Simulation summary

* In$_{2}$AlP$_{2}$As (11-20) (#156), 6.2 Å thick: DFT-LDA ionization potential 5.52 eV
* 2H beta-gallium monoselenide, two-dimensional (2D) nanosheet, layer count 2: rev-vdW-DF2 ionization potential 5.68 eV; vs experiment: GaSe (phase not stated): ionisation energy = 5.4 eV
* NaLaOSe (11-20) (#160), 4.0 Å thick: PBE+D3 ionization potential 4.53 eV
* TiZrSnS6, sheet: HSE06 hybrid DFT ionization potential 6.89 eV
* barium monotelluride, slab model of the (110) surface, approximately 10 Å thick, with Pb on the outermost Ba sites: DFT-LDA ionization potential 5.51 eV
* In$_{2}$PSb (11-20) (#156), 6.6 Å thick: PW91 ionization potential 4.93 eV
* wurtzite cadmium monosulfide (11-20) (#186), 4.1 Å thick: HSE06@PBE ionization potential 6.85 eV; vs experiment: CdS (P63mc): ionisation energy = 7.21 eV
* ScInN$_{2}$ (110) (#123), 9.0 Å thick: HSE06 hybrid DFT ionization potential 4.20 eV
* yttrium orthoniobate (100) (#4), 10.2 Å thick: HSE03 ionization potential 7.70 eV
* Hf2N2IBr, sheet: revPBE (remark: doubtful) ionization potential 5.30 eV
* 9R-zinc monosulfide (11-20), 7.7 Å thick: RPBE+U ionization potential 6.36 eV; vs experiment: ZnS (phase not stated): ionisation energy = 7.5 eV (photothreshold)
* CuGaSSe (Cc), (010) surface, 11.5 Å film: GGA-PBE ionization potential 5.20 eV
* Pb$_{5}$Se$_{4}$Te (110) (#12), 8.2 Å thick: r2SCAN meta-GGA ionization potential 4.79 eV
* Ga$_{3}$PAs$_{2}$ (11-20) (#156), 3.9 Å thick: DFT-LDA ionization potential 5.39 eV
* α-germanium(II) selenide, two-dimensional (2D) nanosheet, 1-layer-thick film: r2SCAN meta-GGA ionization potential 4.60 eV; vs experiment: GeSe (orthorhombic layered, Pnma): ionisation energy = 5.48 eV (XPS)
* matlockite-type PbFBr, two-dimensional (2D) nanosheet, layer count 2: r2SCAN+rVV10 ionization potential 7.41 eV
* Sn$_{3}$S$_{2}$Se$_{4}$, two-dimensional (2D) nanosheet: GGA-PBEsol ionization potential 6.16 eV
* sinoite (disilicon dinitride oxide), (010) surface, 5.5 Å thick: GGA-PBE ionization potential 6.07 eV
* zirconium(IV) oxide (001) (#62), 4.8 Å thick: r2SCAN meta-GGA ionization potential 6.16 eV
* tetragonal silver indium disulfide (110), 6.3 Å thick: r2SCAN meta-GGA ionization potential 6.08 eV
* w-BN (P63mc), (10-10) surface, 6.6 Å film: PBE0@PBE ionization potential 6.92 eV
* GeSb$_{2}$SeTe$_{3}$ (#160), two-dimensional (2D) nanosheet, 1-layer-thick film: rev-vdW-DF2 ionization potential 5.25 eV
* InAs, (110) film, about 9 Å thick, with Sb for the outermost As: HSE06@PBE (remark: doubtful: the k-mesh, or the interpolation on it, may be too coarse) ionization potential 4.78 eV
* SnGe$_{2}$STe$_{2}$ (010) (#8), 4.2 Å thick: GGA-PBE ionization potential 4.86 eV